r²SCAN predicts that ScZrRuIn in P4mm has a volume of 19.5 Å³ per atom. PBEsol gives Sc4Ag2CuAl in R-3m a volume of 18.6 Å³ per atom. PET-OMat-S+D3(BJ) (machine-learned potential) gives MgMnTe2 in P-4m2 (remark: not the ground state) a volume of 31.7 Å³ per atom. EAM (force field) predicts that CoPt in I41/amd has a volume of 12.9 Å³ per atom. Experimentally, CoPt (P4/mmm) has a volume of 13.34 Å³/atom (diffraction). PET-MAD-S 1.6 (machine-learned potential) gives Au2CuSn4 in C2/m a volume of 22.7 Å³ per atom. PBEsol gives Ba3Au3In6Si2Ge in Fmm2 a volume of 24.7 Å³ per atom. r2SCAN+rVV10 gives LaYAu4 in P4/mmm a volume of 21.9 Å³ per atom. PET-OMat-S (machine-learned potential) predicts that Li3AgCd2Ge2Se6Te2 in P1 has a volume of 27.3 Å³ per atom.